Computed values

r²SCAN gives Co2MnGa (space group P4/mmm) a formation energy of -0.18 eV per atom. When Co2MnGa (Fm-3m) is measured, the formation enthalpy is -120 kJ/mol (powder, 298 K, high-temperature direct synthesis calorimetry).
r²SCAN gives Ba4AuIn3 (space group P4/mmm) an electrons per atom (filled shells, Ba 5p) of 6.0, a band centre from the Fermi level (filled shells, Ba 5p) of -14.13 eV, an electrons per atom (filled shells, Au 5d) of 9.9, a band centre from the Fermi level (filled shells, Au 5d) of -4.30 eV, an electrons per atom (filled shells, In 5s) of 1.7 and a band centre from the Fermi level (filled shells, In 5s) of -5.02 eV.